Simulation summary

With DFT (r2SCAN), we obtain for RhPdZnAl (P4mm) (-1.5% uniaxial strain along [110]) a unit cell dimension a of 2.994 Å, a c-axis length of 6.041 Å, a volumetric mass density of 9.249 g/cm^3, an average nearest-neighbor distance of 2.565 Å, a d_min(Pd–first shell) of 2.611 Å and a maximum first-shell Pd–neighbour separation r_max of 3.098 Å.
With OFR2, we obtain for BaCu2Ni (R3m) an E_f of -0.03 eV atom⁻¹.
With r2SCAN+SOC, we obtain for NbWRhCu (Pmm2) a V/N of 14.7 A^3/atom.
Calculations on Rb3CuI2 (Immm) with PET-MAD-S 1.6 (machine-learned potential) yield a G_VRH of 4.76 GPa, a polycrystalline Young's modulus (Hill) of 12.12 GPa, an isotropic Poisson ratio (VRH) of 0.275, a polycrystalline longitudinal sound velocity of 2.158 km/s, a polycrystalline transverse sound velocity of 1.203 km/s and a Debye temperature from elastic constants of 109.5 K.
With hybrid DFT (HSE06), we obtain for In2AlGaSe4 (Cm) a volumetric mass density of 4.716 g/cm^3, an average nearest-neighbor distance of 2.550 Å, a unit cell dimension a of 6.367 Å, a b lattice parameter of 12.73 Å, a c-axis length of 6.396 Å and a β (conventional cell) of 119.2 deg.
Calculations on NaLi2BrI2 (I4/mmm) with r2SCAN+D3(BJ) yield a computed Eg of 4.79 eV.
Calculations on orthorhombic LaScO3 (Pnma) (+2.4% uniaxial strain along [010]) with DFT (PBEsol) yield a computed Eg of 3.93 eV. Experiment gives unstrained LaScO3 (Pnma) a band gap of 6.0 eV (onset of optical conductivity).
With DFT-LDA, we obtain for Li2GaO2F (P-3m1) a computed minimum vertical band gap of 4.758 eV.
With DFT-LDA, we obtain for TaCoGe (F-43m) a total (electronic + ionic) dielectric constant of 28.7.
Calculations on WSnO4 (Pnna) (+0.75% isotropic strain within the (100) plane) with hybrid DFT (HSE06) yield a V/N of 14.0 A^3/atom. Experiment gives unstrained WSnO4 (Pnna) a volume of 13.65 Å³/atom (diffraction).
Calculations on Mg2Si (Fm-3m) (+2% [111] uniaxial strain) with WC yield a V/N of 21.6 A^3/atom. In experiments on unstrained Mg2Si (Fm-3m), the volume is 21.22 Å³/atom (diffraction).
With DFT (r2SCAN), we obtain for Zn2OS (I-42d) a V/N of 15.2 A^3/atom.
With GLLB-SC, we obtain for TiGeO4 (Cmmm) (-0.75% [001] uniaxial strain) a computed minimum vertical band gap of 3.162 eV.
With r2SCAN+D3(BJ), we obtain for CO2 (P42/mnm) a lowest zone-center optical phonon frequency (negative if imaginary) of 102.5 cm-1.
With DFT (PBEsol), we obtain for HgZnS2 (P3m1) (remark: doubtful: the gap is so narrow that the bands may be inverted) a CBM effective mass of 0.05 m₀.
Calculations on MgK2ZnF6 (Fm-3m) with DFT (PBEsol) yield a computed Eg of 5.57 eV.
With DFT-LDA, we obtain for BeCdSn2Sb2As2 (Fmm2) a N(E) within ~0.4 eV of EF of 0.143 states/eV per atom.
Calculations on InAl2P3 (I-4m2) (at 4 GPa) with DFT (PBEsol) yield a computed minimum vertical band gap of 1.617 eV.
With DFT (PBEsol), we obtain for BaCrF6 (R-3m) (under 12 GPa) a lowest zone-center optical phonon frequency (negative if imaginary) of -92.33 cm-1.
With DFT (r2SCAN), we obtain for GdAuF6 (R-3) (remark: doubtful: it relaxed to a cell whose proportions differ from the given one's by over 8%) an orientationally averaged effective hole mass (harmonic average) of 2.456 m₀, a G_VRH of 12.25 GPa, a polycrystalline Young's modulus (Hill) of 29.47 GPa, a second-order elastic constant C11 of 24.05 GPa, a second-order elastic constant C12 of 3.37 GPa and a second-order elastic constant C13 of 19.42 GPa.
Calculations on PtAl5 (P-3m1) with OFR2 yield a V/N of 15.6 A^3/atom.
With LC-ωPBE, we obtain for Mg2Sc2MoWO8 (C2/m) (+1.5% [010] uniaxial strain) (remark: not the ground state) a computed Eg of 7.50 eV.
Calculations on w-BN (P63mc) (-2.4% [1-100] uniaxial strain) with GFN1-xTB (tight binding) yield an energy difference ΔE with respect to the unstrained lattice of 9.566 meV/atom and a uniaxial tensile stress (negative in compression) of -21.86 GPa.
Calculations on SrAuZnSi2 (I-4m2) with hybrid DFT (HSE06) yield a N(E) within ~0.2 eV of EF of 0.184 states/eV per atom, a G_VRH of 54.54 GPa, a polycrystalline Young's modulus (Hill) of 133.9 GPa, a second-order elastic constant C11 of 149.6 GPa, a second-order elastic constant C12 of 34.83 GPa and a second-order elastic constant C13 of 51.03 GPa.
Calculations on GeSi5 (Imm2) with sX-LDA yield a computed Eg of 0.78 eV.
With MACE-MPA-0 (machine-learned potential), we obtain for cubic antiperovskite Ca3AuN a lowest zone-center optical phonon frequency (negative if imaginary) of 36.03 cm-1.
Calculations on BaMg2Si2 (I4/mmm) with DFT (r2SCAN) (remark: doubtful) yield an e-ph resistivity at room temperature (I ∥ ab) of 60.38 μΩ cm, a 300 K lattice-scattering resistivity along c of 83.32 μΩ cm, an electron-phonon mass enhancement parameter λ of 0.220 and a 300 K electron mean free path of 10.17 nm.
With DFT (r2SCAN), we obtain for Ba3SiS5 (I4/mcm) (remark: without LO-TO splitting) a highest-frequency Γ mode without LO–TO splitting of 543 cm-1.
With DFT-LDA, we obtain for Ga2Al2N3As (Pm) a V/N of 13.0 A^3/atom.
Calculations on LiBSe2 (I-42d) (at 4.5 GPa) with r2SCAN+D3(BJ) yield a lowest zone-center optical phonon frequency (negative if imaginary) of 95.16 cm-1, a mean clamped-ion dielectric constant of 5.955, a mean long-wavelength refractive index of 2.440 and a ne − no of -0.011.
With DFT (PBEsol), we obtain for B2 CoGa (remark: without LO-TO splitting) a highest-frequency Γ mode without LO–TO splitting of 243 cm-1.
Calculations on AgV4GaC2 (P-6m2) with DFT (PBEsol) (remark: without LO-TO splitting) yield a highest-frequency Γ mode without LO–TO splitting of 731 cm-1.